Task: estimate the rev-vdW-DF2 result for a neutral Nb-on-W antisite (site 2 of 2) in trigonal NbW$_{2}$MoS$_{8}$ (P3m1) (relative to the pure elements, supercell of 36 atoms) (remark: doubtful: it includes the strain energy of another functional's geometry).
Answer: defect formation energy -0.61 eV

Task: estimate the GGA-PBEsol result for CoNiGeSi (P21/m).
Answer: lattice constant a 5.191 Å, lattice constant b 3.238 Å, lattice constant c 5.850 Å, density 7.374 g/cm³, mean distance to the nearest neighbour 2.279 Å and β of the conventional cell 90.37 °

Task: estimate the HSE06 result for a (001) slab of rutile titania (P4$_{2}$/mnm) (7.4 Å slab).
Answer: electron affinity 3.57 eV
In the lab, TiO2 (rutile, P42/mnm) shows an electron affinity of 3.9 eV (approximate).

Task: estimate the PBE+D4 result for a neutral Te vacancy defect (site 3 of 5) in orthorhombic MgCd$_{3}$HgTe$_{5}$ (Imm2) (30-atom simulation cell).
Answer: calculated widest gap near the Fermi level 0.887 eV and calculated gap between filled and empty levels 0.887 eV

Q: What does r2SCAN+D3(BJ) give for a Cl substitutional on Se (site 1 of 3) in trigonal SnPt$_{2}$Se$_{6}$ (P$\bar{3}$m1) (1 in every 24 substituted)?
A: The substitution energy is 0.50 eV.

Q: What does vdW-DF give for rhombohedral Ta$_{2}$VMoO$_{6}$ (R3)?
A: The net moment is 0.30 μB/atom.

Q: What does r2SCAN+D3(BJ) give for a (010) slab of orthorhombic RbTlTe (Pnma) (10.2 Å slab)?
A: The calculated smallest direct gap is 1.619 eV.

Q: What does GGA-PBE give for a (010) slab of orthorhombic ZrTa$_{2}$C$_{3}$ (Pmmn) (6.8 Å slab)?
A: The work function is 3.42 eV.

Q: What does HSE06@PBE give for vacancy-ordered double perovskite cesium hexachlorostannate(IV)?
A: The calculated smallest direct gap is 3.989 eV.
Experiment gives it a band gap of 3.9 eV (vacancy-ordered double perovskite).

Task: estimate the r²SCAN result for vacancy-ordered double perovskite Rb$_{2}$WCl$_{6}$ (Fm$\bar{3}$m).
Answer: lattice constant a 9.953 Å, density 3.823 g/cm³, mean distance to the nearest neighbour 2.629 Å and mean distance from Rb to its 12 nearest neighbours 3.521 Å
Experiment gives Rb2WCl6 (Fm-3m) a = 10 Å (K2PtCl6 type, X-ray powder diffraction).

Task: estimate the PET-OMat-S (machine-learned potential) result for In4PSb3 (Pmm2).
Answer: energy of formation -0.12 eV/atom

Q: What does PET-OMAD-S (machine-learned potential) give for a (001) slab of rock-salt scandium monosulfide (Fm$\bar{3}$m) (10.3 Å slab)?
A: The surface energy is 0.61 J/m2.

Task: estimate the PBE+D3(BJ) result for the (001) surface of beta-Li2SO4 (P21/c) (8.0 Å film).
Answer: ionization energy 7.13 eV

Q: What does r2SCAN+rVV10 give for a vanadium substitutional on Mo (site 2 of 2) in δ-molybdenum mononitride (P6$_{3}$mc) (1 in every 16 substituted)?
A: The substitution energy is -1.33 eV.

Q: What does GGA-PBEsol give for rhombohedral MgZrSb$_{2}$ (R$\bar{3}$m)?
A: The density of states within about 0.4 eV of the Fermi level is 0.434 states/eV per atom.

Task: estimate the GGA-PBE result for a (111) slab of cubic cobalt (Fd$\bar{3}$m) (13.2 Å slab).
Answer: mean distance to the nearest neighbour 2.393 Å, distance between the film's outermost nuclei 11.21 Å and shortest distance between two atoms 2.255 Å

Task: estimate the PET-OMat-S (machine-learned potential) result for a neutral Ge-on-Si antisite (site 5 of 5) in orthorhombic SiGe (Imm2) (supercell of 30 atoms, under germanium-rich conditions).
Answer: defect formation energy 0.04 eV

Q: What does GGA-PBEsol give for the (11-20) surface of Si9C (R3m) (7.4 Å film)?
A: The mean distance to the nearest neighbour is 2.182 Å, the distance between the film's outermost nuclei is 6.639 Å and the shortest distance between two atoms is 1.815 Å.

Task: estimate the SevenNet-0 (machine-learned potential) result for Zr2SiGe (Pmn21).
Answer: energy of formation -0.87 eV/atom

Q: What does PBE+D3 give for hexagonal indium monotelluride (P6$_{3}$/mmc)?
A: The calculated smallest direct gap is 0.334 eV.
In experiments on InTe (P63/mmc), the band gap is 1.8 eV (film, 2 layers, scanning tunnelling spectroscopy).

Task: estimate the GGA-PBE result for a (100) slab of tetragonal Zr$_{2}$Au (I4/mmm) (5.0 Å slab).
Answer: work function 3.65 eV

Q: What does vdW-DF-cx give for a sheet of 1T-HfS2 (P-3m1) (3 layers)?
A: The electron affinity is 5.23 eV.

Task: estimate the RPBE result for a Sn substitutional on Ge in tetragonal WGeSi (I4mm) (1 in every 9 substituted).
Answer: density of states within about 0.4 eV of the Fermi level 0.191 states/eV per atom

Q: What does PET-OMat-S+D3(BJ) (machine-learned potential) give for a neutral Se vacancy defect (site 3 of 3) in trigonal Mo$_{2}$Se$_{3}$Te (P3m1) (relative to the pure elements, supercell of 24 atoms)?
A: The defect formation energy is 3.42 eV.

Task: estimate the PBEsol+D3 result for a N substitutional on C (site 3 of 5) in trigonal silicon carbide (P3m1) (1 in every 20 substituted) (remark: doubtful: it includes the strain energy of another functional's geometry).
Answer: substitution energy -1.14 eV

Q: What does GGA-PBE give for a neutral O vacancy defect (site 3 of 3) in triclinic gallia (P$\bar{1}$) (supercell of 30 atoms, under gallium-rich conditions)?
A: The defect formation energy is 1.14 eV.

Task: estimate the PET-MAD-S 1.6+D3(BJ) (machine-learned potential) result for monoclinic AgCuF$_{4}$ (P2$_{1}$/c).
Answer: shear modulus (Hill average) 14.90 GPa and Young's modulus (Hill average) 38.79 GPa

Task: estimate the GGA-PBEsol result for monoclinic nickel diarsenide (C2/c).
Answer: shear modulus (Hill average) 50.51 GPa, Young's modulus (Hill average) 127.8 GPa, Poisson's ratio (Hill average) 0.266, longitudinal speed of sound in a polycrystal 4.835 km/s and transverse speed of sound in a polycrystal 2.732 km/s

Q: What does rev-vdW-DF2 give for a neutral Se-on-S antisite (site 1 of 6) in TiMoS3Se (P3m1) (36-atom cell)?
A: The mean outward shift of the defect site's first shell of neighbours is 0.053 Å and the largest shift of a host atom is 0.061 Å.

Q: What does PBE+D3(BJ) give for an isolated sheet of trigonal HfSeTe (P3m1) (2L)?
A: The mean distance to the nearest neighbour is 2.735 Å, the height between the outermost atoms is 9.767 Å and the mean spacing of the layers is 6.393 Å.

Task: estimate the rev-vdW-DF2 result for S substituting for Br in RuBr3 (P63/mcm) (1 in 18) (remark: doubtful: the average over energy may be far from the value at the Fermi level itself, and can even change the other way).
Answer: density of states within about 0.4 eV of the Fermi level 0.681 states/eV per atom

Task: estimate the GGA-PBEsol result for orthorhombic Zn$_{4}$Te$_{2}$SSe (Amm2).
Answer: energy of formation -0.52 eV/atom